First-principles data

HSE06 gives BaBS3 (space group #1) a calculated bandgap energy of 2.63 eV.
r2SCAN gives TiGa2Ni3O8 (space group #166) a crystallographic density Dx of 5.72 g/cm3, an E_compound − E_competing phases of 7 meV per atom and a cohesion energy of 5.31 eV/atom.
HSE06 predicts that Tb3NS3 (space group #62) (remark: 4f levels left out) has a calculated bandgap energy of 2.26 eV.
RPBE gives a (001)-oriented Ti4MgN5 surface (space group #87) an Ead of N using RPBE of 1.39 eV.
r2SCAN gives Al3PtPa2 (space group #194) a net magnetic moment μ of 0.00 μB per atom.
r2SCAN predicts that a (110)-oriented InZn4Sm5 surface (space group #123) has a vacuum work function of 3.41 eV.
r2SCAN+rVV10 predicts that NbBa2Li3N4 (space group #15) has a Wulff shape elongation of 1.06, a particle flatness (Wulff model) of 1.282, a surface area fraction of the dominant form on the equilibrium crystal shape of 30 %, a weighted surface energy of the Wulff shape of 0.94 J m-2, an energy of formation for a particle 5 nanometres in size of -0.914 eV/atom and a sphericity of the Wulff shape of 0.91.
r2SCAN gives InZrIr2 (space group #139) an E_form of -0.73 eV/atom.
a hydrogen-like model (on r2SCAN's band mass) predicts that Sb_W in WZn2O4 (space group #15) (remark: a hydrogen-like estimate) has an acceptor charge transition level referenced to the VBM of 0.02 eV.
r2SCAN predicts that the (100) surface of CeRhSi3 (space group I4mm) has a γ_surf of 1.27 J m-2.
r2SCAN+rVV10 predicts that Nb4TaSe2S2 (space group #12) has an E_form of -0.91 eV/atom.
r2SCAN+rVV10 predicts that PbLa2Te (space group #123) has an E_form of -1.38 eV/atom.
r2SCAN predicts that BeZnO2 (space group #33) has a volume of 9.0 Å³ per atom.
r2SCAN+rVV10 predicts that L21 SnFeRu2 has a max. atomic moment of 3.34 Bohr magnetons, a μ0M of 0.86 T, a magnitude of the spin polarisation of the Fermi-level density of states of 11 % and an energy of the lowest non-ferromagnetic order relative to the ferromagnetic state of 135 meV per magnetic atom. Experimentally, it has an ordered moment of 3.16 μB (for Fe, at 15 K, by neutron diffraction, on a powder) and a saturation moment per atom of 0.825 μB (Heusler, 77 K, in a field of 7 kOe).
r2SCAN+rVV10 predicts that the (21-2) surface of SiBr2Cl2 (space group P21/c) has a γ_surf of 0.10 J m-2.
HSE06 gives Bi2Sr4S (space group #139) a calculated bandgap energy of 0.88 eV.
r2SCAN gives Sc2Y3Sb3 (space group #193) a Wulff shape elongation of 1.17, a particle flatness (Wulff model) of 1, a surface area fraction of the dominant form on the equilibrium crystal shape of 58 %, a weighted surface energy of the Wulff shape of 0.92 J m-2, an energy of formation for a particle 5 nanometres in size of -0.876 eV/atom and a sphericity of the Wulff shape of 0.93.
r2SCAN gives a (20-21)-oriented hcp Tc surface a vacuum work function of 4.66 eV. In experiments on Tc (P63/mmc), the work function is 4.88 eV (polycrystal).
r2SCAN+rVV10 gives MnRh7Se36Cl24 (space group P1) an incompressibility of 17 GPa.
r2SCAN+rVV10 gives neutral Va_N in UPr3N4 (space group #13) (remark: 4f moments left out) a change in net magnetic moment per vacancy of 0.13 Bohr magnetons.
r2SCAN, against HSE06's band edges gives Zn on Si's site in BeSiAsP (space group Cc) a deepest defect level measured from the nearest band edge of 0.52 eV.
r2SCAN gives Ti6Sc30N36H (space group #1) (nonmagnetic calculation) a crystallographic density Dx of 4.48 g/cm3, a cohesion energy of 6.53 eV/atom and a N(EF) of 0.126 per eV per atom.
r2SCAN predicts that a (110)-oriented AlLa3 surface (space group #221) has a vacuum work function of 2.74 eV.
r2SCAN gives In3Se2S2 (space group #12) an incompressibility of 49 GPa.